{"compound": "In2GaAlAs3P", "space_group": "Cm", "system": "biaxial ε_∥ = +1%, (001) plane", "method": "MACE-MPA-0+D3(BJ) (machine-learned potential)", "energy difference ΔE with respect to the unstrained lattice [meV atom⁻¹]": 1.376, "mean in-plane stress σ_∥ (positive = tensile) [GPa]": 0.887}
{"compound": "Pb4Sb2O", "space_group": "I4/mmm", "method": "r²SCAN", "ΔE_f [eV per atom]": -0.29}
{"compound": "MgHg3ZnS5", "space_group": "R3m", "method": "r²SCAN", "volume per atom [A^3/atom]": 24.0}
{"compound": "Mg5HgO6", "space_group": "C2/m", "method": "HSE", "volume per atom [A^3/atom]": 10.2}
{"compound": "CsKBr2", "space_group": "Fm-3m", "method": "mTASK", "average electron effective mass [m0]": 0.68}
{"compound": "Mg4ZnCdO6", "space_group": "C2/m", "method": "r²SCAN", "average electron effective mass [m0]": 0.33}
{"compound": "Ag2CdGeTe4", "space_group": "I-4", "method": "r²SCAN", "cell parameter a [Å]": 6.427, "c [Å]": 12.51, "mass per unit volume [g/cm³]": 5.856, "average nearest-neighbor distance ⟨d_NN⟩ [Å]": 2.692, "mean Ag–neighbor distance (4 nearest neighbors) [Å]": 2.794}
{"compound": "TaNbZn", "space_group": "P4/nmm", "method": "PET-MAD-S 1.6 (machine-learned potential)", "remark": "doubtful: the cell is unstable against strain in DFT", "incompressibility [GPa]": 126}
{"compound": "spinel ZnGa2O4", "space_group": "Fd-3m", "system": "+3% uniaxial strain along [110]", "experiment": "unstrained ZnGa2O4 (Fd-3m): highest zone-centre phonon 706 cm⁻¹ (powder, Raman)", "method": "r²SCAN", "remark": "without LO-TO splitting", "highest phonon wavenumber at q = 0 (without LO–TO splitting) [1/cm]": 698}
{"compound": "Mn3Pb", "space_group": "Cmcm", "method": "GGA-PBEsol", "volume per atom [A^3/atom]": 14.0}
{"compound": "Ga2AlN2As", "space_group": "P3m1", "method": "r²SCAN", "volume per atom [A^3/atom]": 14.3}
{"compound": "CaAg2SiSe4", "space_group": "I222", "method": "r²SCAN", "ΔE_f [eV per atom]": -0.80}
{"compound": "HfZrTa2N4", "space_group": "Pmm2", "method": "GGA-PBEsol", "Debye temperature Θ_D from the average sound velocity [K]": 548.2}
{"compound": "MgZnPbSnS4", "space_group": "P2/m", "method": "HSE", "theoretical smallest direct gap [eV]": 0.753}
{"compound": "NbMo2Se2Te4", "space_group": "P3m1", "method": "LDA", "density of states N(E) averaged over approximately E_F ± 0.2 eV [states/eV per atom]": 0.488}
{"compound": "V3Cr2W7", "space_group": "Immm", "method": "r²SCAN", "density of states N(E) averaged over approximately E_F ± 0.4 eV [states/eV per atom]": 0.492}
{"compound": "Na2AgCl3", "space_group": "Immm", "system": "biaxial ε_∥ = +1%, (001) plane", "method": "HSE", "volume per atom [A^3/atom]": 22.6}
{"compound": "Mo3Ag", "space_group": "Pm-3n", "method": "WC", "lowest q = 0 optical phonon frequency ν_opt (minus sign if imaginary) [1/cm]": 102.6}
{"compound": "BaP3", "space_group": "C2/m", "system": "biaxial ε_∥ = +1%, (100) plane", "method": "HSE", "theoretical smallest direct gap [eV]": 1.332}
{"compound": "ScZn4Al", "space_group": "F-43m", "method": "SevenNet-0 (machine-learned potential)", "ΔE_f [eV per atom]": -0.24}
{"compound": "Be2Si2N3Sb", "space_group": "C2", "method": "optPBE-vdW", "ΔE_f [eV per atom]": -0.62}
{"compound": "Ir2PdGa3", "space_group": "P4/mmm", "method": "PET-OMat-S (machine-learned potential)", "remark": "without LO-TO splitting", "highest phonon wavenumber at q = 0 (without LO–TO splitting) [1/cm]": 239}
{"compound": "Ti6AgSn2", "space_group": "P-62m", "method": "r2SCAN+SOC", "ΔE_f [eV per atom]": -0.15}
{"compound": "HfRu2Si2", "space_group": "I4/mmm", "method": "PET-OMat-S (machine-learned potential)", "volume per atom [A^3/atom]": 15.5}